DFT results

compound; symmetry; system; functional; remark; result; measured
Hf2(BO4)(PO4); I-4; -; HSE06; -; computed bandgap 5.52 eV; -
ThCo5; P6/mmm; -; r²SCAN; -; "charge-current spin polarization Pj (majority spin positive) 43 %; minimum plasma energy ħω_p over all directions 3.14 eV; ωp (maximum over directions) 3.94 eV; resistivity scaling figure of merit ρ0 × λ 15.0 10⁻¹⁶ Ω m²; ρλ along the best axis 12.1 10⁻¹⁶ Ω m²; product of bulk resistivity and mean free path along the least favourable axis 17.1 10⁻¹⁶ Ω m²"; -
Ba2Zn; I4/mmm; -; PBEsol; -; ΔEf -0.12 eV/atom; -
RbLiSe; P4/nmm; -; r2SCAN+rVV10; -; magnetization M 0.00 μ_B/atom; -
tetragonal BaPtAl; P4/nmm, No. 129; -; r²SCAN; -; "modulus of elasticity in shear 10 GPa; Young modulus 25 GPa"; -
tetragonal Rb2TcO4; I4/mmm, No. 139; -; r²SCAN; -; bulk modulus K 63 GPa; -
hexagonal LiSrSb; P63/mmc, No. 194; -; r²SCAN; -; bulk modulus K 35 GPa; -
tetragonal BP; P42/mnm, No. 136; -; r2SCAN+rVV10; -; "modulus of elasticity in shear 132 GPa; Young modulus 309 GPa"; BP (F-43m): shear modulus = 157 GPa (polycrystal, derived from nanoindentation modulus and X-ray bulk modulus), Young's modulus = 362 GPa (polycrystal, nanoindentation)
trigonal KSr2ThRhZn3; P3m1, No. 156; -; r²SCAN; -; bulk modulus K 20 GPa; -
cubic ThBe13; Fm-3c, No. 226; -; r²SCAN; -; "elongation ratio of the Wulff shape 1; ECS flatness 1; ⟨γ⟩_Wulff 2.31 J m⁻²; E_form (5 nm NP) 0.006 eV/atom; particle sphericity from the Wulff construction 0.98; proportion of the equilibrium crystal habit covered by {100} faces 10 %"; -
(112) tetragonal Ca4P2O surface; I-42d, No. 122; -; r2SCAN+rVV10; may be polar; surface energy σ 0.67 J m⁻²; -
Pt5Au3Zn4; P2/m; -; LDA; -; volume per atom 14.5 Å³ per atom; -
monoclinic CaCd(AsO4)(OH); C2/c, No. 15; -; a hybrid's calculation of manganese's light (HSE06 ΔSCF on r2SCAN+U's structure, scaled to measurement); -; photon energy of Mn(II) emission 1.96 eV; -
BaCu2O4; P4/mbm; -; r2SCAN+U; -; "crystallographic density Dx 4.90 g/cm³; signed distance to the hull of all other phases (positive above) 69 meV/atom"; -
monoclinic Rb2HfTe3; C2/m, No. 12; -; r2SCAN+rVV10; -; "crystallographic density Dx 5.45 g/cm³; E_coh 3.79 eV/atom"; -
orthorhombic Ir3CuSn4; Pmn21, No. 31; -; r²SCAN; -; volume per atom 19.4 Å³ per atom; -
(11-22) hexagonal Ta2MnAl3 surface; P63/mmc, No. 194; -; r²SCAN; -; surface energy σ 2.16 J m⁻²; -
fluorite-type AuIn2; -; -; PBEsol; -; ΔEf -0.25 eV/atom; formation enthalpy = -18 kcal/mol, or -0.26 eV/atom (298.15 K)
tetragonal Ta5Ge3; I4/mcm, No. 140; -; r²SCAN; -; average energy of a set of vacancies 1.06 eV; -
rhombohedral Ba3Cd2As2S2; R-3m, No. 166; -; r2SCAN+rVV10; -; volume per atom 29.6 Å³ per atom; -
monoclinic CsTi6SnBi3; C2/m, No. 12; spin-paired calculation; r2SCAN+rVV10; -; "crystallographic density Dx 7.33 g/cm³; E_coh 4.13 eV/atom; DOS at EF 0.808 per eV per atom"; -
ErScNi; Pm; -; r²SCAN; -; volume per atom 20.4 Å³ per atom; -
Zr16C8Te7I; P-6m2; -; r²SCAN; -; magnetization M 0.00 μ_B/atom; -
monoclinic Cu2HgSnTe3S; Cm, No. 8; -; r2SCAN+rVV10; -; ΔEf -0.20 eV/atom; -
tetragonal ordered Mg0.5Hg0.5Te; I-42d, No. 122; -; r2SCAN+rVV10; -; bulk modulus K 41 GPa; -
rhombohedral LiCa3AlAs2S2; R3m, No. 160; -; r2SCAN+rVV10; -; volume per atom 21.8 Å³ per atom; -
tetragonal Ta2FeRu3Al2; P-4m2, No. 115; -; r²SCAN; -; ΔEf -0.68 eV/atom; -
(11-20) rhombohedral Ba2TaSbO6 surface; R3, No. 146; -; r²SCAN; -; surface energy σ 0.38 J m⁻²; -
orthorhombic SiC; Pnnm, No. 58; -; HSE06; -; "computed min. direct gap 3.75 eV; crystallographic density Dx 3.20 g/cm³; signed distance to the hull of all other phases (positive above) 41 meV/atom"; "SiC (2H wurtzite, P63mc): density = 3.2 g/cm³ (single crystal, X-ray density, X-ray diffraction); SiC (3C, F-43m): smallest direct gap = 6.0 eV (298 K)"
monoclinic PrTh5H3Se10; P21/m, No. 11; -; HSE06; 4f levels left out; computed bandgap 1.55 eV; -
trigonal Bi3Al3W2S13; P312, No. 149; -; HSE06+D3; -; volume per atom 21.5 Å³ per atom; -
InP; -; -; HSE06; -; computed min. direct gap 1.42 eV; band gap = 1.3 eV (300 K)